cubic intermetallic V6GaPt (space group Pm-3) was studied in MACE-MPA-0 (machine-learned potential), where its formation enthalpy equals -0.32 eV atom⁻¹.

Within SevenNet-l3i5 (machine-learned potential), cubic Cs3SO4Cl (space group P-43m) is found to have a mean atomic volume of 27.8 Å³ per atom.

NaAlSiSe4 (space group I-4) (on the lattice of AgAlSiSe4) was studied in SCAN (remark: doubtful), where its harmonic mean of the directional hole effective masses equals 1.367 m_0.

Within DFT (PBEsol), high-pressure clinoenstatite (MgSiO3) (+1% biaxial strain in the (100) plane) is found to have a mean atomic volume of 10.3 Å³ per atom. Experimentally, unstrained MgSiO3 (Pbca) has a volume of 10.42 Å³/atom (diffraction).

Within DFT (r2SCAN), Sc2FeIn (space group P4/mmm) is found to have a formation enthalpy of -0.26 eV atom⁻¹.

trigonal Nb3TiSi2Sn2 (space group P-3m1) (P-3m1 order with 20% unlike pairs) was studied in DFT (r2SCAN), where its mass per unit volume equals 6.758 g/cm3, its average nearest-neighbor distance equals 2.592 angstrom, its unit cell dimension a equals 3.627 angstrom and its c equals 26.76 angstrom.

Within PET-OMat-S (machine-learned potential), LaPt3B (space group P4mm) is found to have a mean atomic volume of 17.0 Å³ per atom.

Within hybrid DFT (HSE06), orthorhombic Bi2SbSe4 (space group Imma) (on the lattice of Bi2SbTe4) is found to have a calculated band gap of 0.00 eV.

trigonal Hg2MgSSe2 (space group P-3m1) was studied in DFT (PBEsol), where its G_VRH equals 27.81 GPa, its Hill-averaged Young's modulus equals 74.09 GPa, its Poisson's ratio (Voigt–Reuss–Hill average) equals 0.332, its longitudinal acoustic velocity (polycrystalline average) equals 3.753 km/s, its transverse elastic wave velocity in the polycrystal equals 1.882 km/s and its Θ_D (elastic) equals 225.3 K.

Within DFT (r2SCAN), orthorhombic calcium lithium phosphide CaLi4P2 (space group Cmmm) is found to have a calculated band gap of 0.00 eV.

triclinic C5H6N2O4 (space group P-1) was studied in rVV10, where its mean atomic volume equals 9.3 Å³ per atom. When it is measured, the volume is 9.88 Å³/atom (293 K, diffraction).

tetragonal neptunium gold silicide NpAu2Si2 (space group I4/mmm) was studied in DFT (PBEsol), where its unit cell dimension a equals 4.155 angstrom, its c equals 10.35 angstrom, its mass per unit volume equals 12.77 g/cm3 and its average nearest-neighbor distance equals 2.555 angstrom. As measured, it has a = 4.248, c = 10.221 Å (diffraction).

Ba2SrAl2SnO9 (space group P-3m1) (+2.25% biaxial strain in the (0001) plane) was studied in DFT (r2SCAN), where its average of the two in-plane principal stresses (tension taken as positive) equals 6.813 GPa.

Within PET-OMat-S (machine-learned potential), tetragonal AlGaSSe2 (space group P43) is found to have a G_VRH of 18.37 GPa, a Hill-averaged Young's modulus of 44.80 GPa, a maximum phonon frequency at Γ (simulation cell) of 463.2 cm-1, an energy relative to the Pmm2 ordering of 1.440 meV per atom, a Poisson's ratio (Voigt–Reuss–Hill average) of 0.219 and a longitudinal acoustic velocity (polycrystalline average) of 3.909 km/s.

Within DFT (r2SCAN), orthorhombic WGeO4 (space group Pnna) (+1% biaxial strain in the (001) plane) (remark: doubtful: the result may have an error that comes from the set-up or the analysis) is found to have a m_e* of 2.36 m_0.

TlMnF3 (space group Pm-3m) was studied in hybrid DFT (HSE06), where its calculated band gap equals 4.38 eV.

tetragonal cesium manganese chloride Cs2MnCl4 (space group I4/mmm) was studied in DFT (PBEsol) (remark: not the ground state), where its Θ_D (elastic) equals 167.6 K.

Within hybrid DFT (HSE06), Pb2SiC (space group R3m) is found to have a mean atomic volume of 21.6 Å³ per atom.

Within DFT (PBEsol), cubic barium copper titanium hydride BaCuTiH6 (space group F-43m) (+1% uniaxial strain along [111], other dimensions held) is found to have a calculated band gap of 0.00 eV.

rhombohedral cadmium aluminum oxide Cd3Al2O6 (space group R3m) was studied in DFT (PBEsol), where its average DOS within approximately ±0.4 eV of the Fermi level equals 0.189 states/eV per atom, its G_VRH equals 22.23 GPa, its Hill-averaged Young's modulus equals 63.33 GPa, its stiffness matrix element C11 equals 157.9 GPa, its stiffness matrix element C12 equals 120.4 GPa and its stiffness matrix element C13 equals 110.5 GPa.

Within PET-OMAD-S (machine-learned potential), trigonal Cd3SSe2 (space group P3m1) is found to have a formation enthalpy of -0.58 eV atom⁻¹.

Within vdW-DF-C09, KAu2P (space group I-42d) (remark: doubtful: it includes the strain energy of another functional's geometry) is found to have a formation enthalpy of -0.12 eV atom⁻¹.

Within hybrid DFT (HSE06), trigonal calcium potassium selenide CaK2Se2 (space group P-3m1) (+1.6% biaxial strain in the (10-10) plane, other dimensions held) is found to have an average nearest-neighbor distance of 3.108 angstrom, a minimum distance from Ca to its nearest neighbors of 3.143 angstrom and a longest Ca–neighbour distance in the first coordination sphere of 3.188 angstrom.

Within DFT (PBEsol), zircon GdVO4 (+1.5% biaxial strain in the (100) plane) is found to have a net magnetization of 1.17 μB/atom.